When tetragonal ordered Na0.5Li0.5AlSe2 (I-4) is calculated with PBEsol, the min. optical phonon freq. at Γ (imag. as negative) is 61.08 cm^-1, the one-third of the trace of the high-frequency dielectric tensor is 4.936, the orientationally averaged refractive index in the long-wavelength limit is 2.222 and the extraordinary minus ordinary refractive index is 0.021.

We ran HSE06 on rhombohedral CdIn4P4Se (R3m) ([1-100]–[11-20] shear strain: +1.2%) and found that its mean nearest-neighbour (NN) spacing is 2.551 Å, its minimum first-shell coordination distance d_min of P is 2.516 Å and its largest P–ligand distance in the first coordination shell is 2.577 Å.

When monoclinic Mo2S4Te2W (Cm) (under uniaxial strain of +2% in the [010] direction) is calculated with HSE06+D3(BJ), the theoretical band gap E_g is 1.18 eV.

When rhombohedral ordered In0.6Ga0.4P0.8Sb0.2 (R3m) (under biaxial strain of -0.8% in the (0001) plane) is calculated with r²SCAN (remark: without LO-TO splitting), the highest optical phonon frequency at Γ is 360 cm^-1.

When orthorhombic AlO3Y (Imma) (under uniaxial strain of -1% in the [100] direction) is calculated with r²SCAN, the average volume per atom is 10.1 Å3/atom. Experimentally, unstrained AlO3Y (P63/mmc) has a volume of 12.34 Å³/atom (diffraction).

When SrRuPb2O6 (R-3) is calculated with BLYP, the E_f is -1.55 eV atom⁻¹.

We ran PBEsol+DMFT on HfMoN (P4/nmm) and found that its largest paramagnetic-state d-shell local moment at long times is 0.043 μB, its instantaneous d-shell moment (maximum over sites) is 1.726 μB and its QP mass enhancement is 1.067.

We ran r²SCAN+D3(BJ) on monoclinic BiI2SbTe2 (Pm) and found that its conduction-band effective mass is 0.38 m_0.

When tetragonal AgBaGa6 (P4/mmm) is calculated with PET-OMat-S (machine-learned potential), the incompressibility is 48 GPa.

When rhombohedral As2In4NSb (R3m) is calculated with HSE06, the theoretical band gap E_g is 0.00 eV.

When tetragonal CaPd2Zn2 (I4/mmm) is calculated with PBEsol (remark: without LO-TO splitting), the highest optical phonon frequency at Γ is 200 cm^-1.

We ran MACE-MPA-0 (machine-learned potential) on tetragonal AuCaGeZn2 (I4mm) (remark: without LO-TO splitting) and found that its highest optical phonon frequency at Γ is 200 cm^-1.